Computed values

| Compound | Symmetry | Functional | V/N [Å3/atom] | experiment |
|---|---|---|---|---|
| monoclinic NbTaS5 | C2, monoclinic | r2SCAN | 22 | - |
| Zr2Ir6B | Fm-3m | mBEEF | 14 | - |
| cubic perovskite URbO3 | - | PBEsol+U | 16 | volume 16.15 Å³/atom (diffraction) |
| orthorhombic Cd2ZnCo6Si3 | Cmmm, orthorhombic | r2SCAN+rVV10 | 12 | - |
| Sc4AuSe3 | P2/c | PBEsol | 20 | - |
| SrYAuSe2S | Pm | PET-OMAD-S (machine-learned potential) | 24 | - |
| monoclinic Mo5Sc | C2/m, monoclinic | r2SCAN | 16 | - |
| AlGaP2Te4Se4 | P1 | r2SCAN | 31 | - |
| orthorhombic AlPd2Sr2 | Fdd2, orthorhombic | PBEsol | 24 | volume 24.52 Å³/atom (293 K, diffraction) |
| TlCoBiCl6 | P312 | r2SCAN | 31 | - |
| tetragonal CuPd2Hf | P4/mmm, tetragonal | r2SCAN | 16 | - |
| cubic U3LaAs4 | Pm-3m, cubic | SevenNet-0 (machine-learned potential) | 26 | - |
| monoclinic La2SrBa3O6 | C2, monoclinic | r2SCAN | 19 | - |
| W3Pd | Pm-3n | r2SCAN | 16 | - |
| tetragonal Bi2In4Ba | P42/mnm, tetragonal | PBEsol | 31 | - |
| hexagonal Zr2N2Te | P63/mmc, hexagonal | PET-OMAD-S (machine-learned potential) | 16 | - |
| monoclinic Cd4S3Se | Cm, monoclinic | r2SCAN | 26 | - |
| cubic Al4RhPt3 | Im-3m, cubic | PBEsol | 14 | - |
| tetragonal Zn2V6N | P4/mmm, tetragonal | PBEsol | 12 | - |
| K5H3F2 | C2/m | PBEsol+D3 | 20 | - |
| HfTi3Ta4Si4 | Amm2 | PET-OMAD-S (machine-learned potential) | 17 | - |
| tetragonal oxovanadium(V) phosphate | P4/nmm, tetragonal | optB88-vdW | 11 | VPO5 (Pnma): volume 11.87 Å³/atom (diffraction) |
| rhombohedral VLa2MgO6 | R-3, rhombohedral | PBEsol | 12 | - |
| monoclinic AlCuSSe | Cc, monoclinic | r2SCAN | 20 | - |